Compound & Space group & Case & Functional & Remark & Result & expt. \\
\hline
FeNiB2 & Pmc21 & (010) surface, 3.9 Å film & GGA-PBEsol & - & DOS within ~0.2 eV of E$_{F}$ 0.526 states/eV per atom; DOS spin polarization near E$_{F}$ -35.62 %; max. atomic spin moment m$_{s}$ 1.756 μ_B & - \\
1T-tantalum(IV) sulfide & P$\bar{3}$m1 & - & r²SCAN & - & DOS within ~0.2 eV of E$_{F}$ 0.454 states/eV per atom; average electron speed at the Fermi level 5.724 10⁵ m/s & - \\
NbMo(010) surface & Cmmm & 4.6 Å film & r²SCAN & - & DOS within ~0.2 eV of E$_{F}$ 1.032 states/eV per atom & - \\
rock-salt zirconium monocarbide & - & - & LDA & - & DOS within ~0.2 eV of E$_{F}$ 0.156 states/eV per atom; average electron speed at the Fermi level 5.589 10⁵ m/s & - \\
molybdenum diphosphide (MoP$_{2}$) & C2/m & - & GGA-PBE & - & DOS within ~0.2 eV of E$_{F}$ 0.244 states/eV per atom & - \\
WC-type MoN & P-6m2 & (11-20) surface, 5.7 Å film & LDA & - & DOS within ~0.2 eV of E$_{F}$ 0.473 states/eV per atom & - \\
FeNiB & Ima2 & (010) surface, 7.5 Å film & GGA-PBEsol & - & DOS within ~0.2 eV of E$_{F}$ 0.767 states/eV per atom; DOS spin polarization near E$_{F}$ -55.58 %; max. atomic spin moment m$_{s}$ 2.491 μ_B & - \\
BaSi & Cmcm & - & BLYP & - & DOS within ~0.2 eV of E$_{F}$ 0.292 states/eV per atom & - \\
VPtNi & C2/c & (001) surface, 6.4 Å film & GGA-PBEsol & - & DOS within ~0.2 eV of E$_{F}$ 0.932 states/eV per atom & - \\
MgPb & Pmma & - & LDA & - & DOS within ~0.2 eV of E$_{F}$ 0.409 states/eV per atom; average electron speed at the Fermi level 11.81 10⁵ m/s & - \\
Ga$_{2}$CO(11$\bar{2}$0) surface & P3m1 & 6.7 Å film & GGA-PBE & doubtful & DOS within ~0.2 eV of E$_{F}$ 0.079 states/eV per atom & - \\
AgSnTeSe(11$\bar{2}$0) surface & R3m & 4.2 Å film & GGA-PBE & - & DOS within ~0.2 eV of E$_{F}$ 0.601 states/eV per atom & - \\
Hf2ZrTi2N5 & I4/mmm & (110) surface, 6.6 Å film & GGA-PBEsol & - & DOS within ~0.2 eV of E$_{F}$ 0.388 states/eV per atom & - \\
metallic rhodium (Rh) & - & slab cut parallel to the (110) plane, about 13 Å thick & revPBE & - & DOS within ~0.2 eV of E$_{F}$ 1.488 states/eV per atom & - \\
B20 NiSi & P213 & - & WC & - & DOS within ~0.2 eV of E$_{F}$ 0.342 states/eV per atom & - \\
Ir$_{2}$B$_{3}$(100) surface & C2/m & 10.5 Å film & r²SCAN & - & DOS within ~0.2 eV of E$_{F}$ 0.245 states/eV per atom & - \\
TiTa2W3 & P2/m & (100) surface, 11.2 Å film & GGA-PBEsol & - & DOS within ~0.2 eV of E$_{F}$ 1.172 states/eV per atom & - \\
LiFe$_{2}$ZnAs$_{2}$(110) surface & Pmma & 5.8 Å film & GGA-PBEsol & doubtful & DOS within ~0.2 eV of E$_{F}$ 0.942 states/eV per atom & - \\
CsCl-type ruthenium aluminide(110) surface & - & 10.5 Å film & GGA-PBEsol & - & DOS within ~0.2 eV of E$_{F}$ 0.931 states/eV per atom & - \\
Ni2SiGe & Pmc21 & (010) surface, 17.3 Å film & RPBE & - & DOS within ~0.2 eV of E$_{F}$ 0.440 states/eV per atom & - \\
delta-WN & P-6m2 & (11-20) surface, 5.7 Å film & GGA-PBEsol & doubtful & DOS within ~0.2 eV of E$_{F}$ 0.364 states/eV per atom & - \\
Ta3Ge2Si4 & C222 & - & GGA-PBEsol & - & DOS within ~0.2 eV of E$_{F}$ 0.369 states/eV per atom & - \\
Ti2CN & C2/m & (010) surface, 7.5 Å film & GGA-PBE & - & DOS within ~0.2 eV of E$_{F}$ 0.363 states/eV per atom & - \\
MoPtS3Se & Pm & sheet, 3 layers & optB88-vdW & - & DOS within ~0.2 eV of E$_{F}$ 0.244 states/eV per atom; max. atomic spin moment m$_{s}$ 0.001 μ_B & - \\
body-centered tetragonal indium(100) surface & - & 13.4 Å film & LDA (VWN)+SOC & - & DOS within ~0.2 eV of E$_{F}$ 0.460 states/eV per atom & - \\
AgCoAl(110) surface & I4mm & 10.2 Å film & GGA-PBE & - & DOS within ~0.2 eV of E$_{F}$ 0.750 states/eV per atom & - \\
CSi$_{3}$ & P3m1 & - & LDA & - & DOS within ~0.2 eV of E$_{F}$ 0.211 states/eV per atom; average electron speed at the Fermi level 4.979 10⁵ m/s & - \\
WC-type vanadium mononitride(11$\bar{2}$0) surface & P$\bar{6}$m2 & 5.5 Å film & GGA-PBE & - & DOS within ~0.2 eV of E$_{F}$ 0.803 states/eV per atom & - \\
CsMn$_{2}$P$_{2}$ & I4/mmm & - & GGA-PBE & - & DOS within ~0.2 eV of E$_{F}$ 0.649 states/eV per atom; DOS spin polarization near E$_{F}$ -67.19 %; max. atomic spin moment m$_{s}$ 1.845 μ_B & ordered moment 2.94 μB (for Mn, 3.5 K, neutron powder diffraction) \\
MnCrGa2 & Fm-3m & (110) surface, 8.2 Å film & LDA & - & DOS within ~0.2 eV of E$_{F}$ 0.903 states/eV per atom; DOS spin polarization near E$_{F}$ -27.67 %; max. atomic spin moment m$_{s}$ 2.520 μ_B & - \\
Ba$_{2}$IrO$_{4}$ & - & slab cut parallel to the (001) plane, about 13 Å thick (on the ordered crystal's own axes) & LDA & - & DOS within ~0.2 eV of E$_{F}$ 0.493 states/eV per atom & - \\
eta2-AlCu(100) surface & - & 15.7 Å film & GGA-PBE & - & DOS within ~0.2 eV of E$_{F}$ 0.237 states/eV per atom & - \\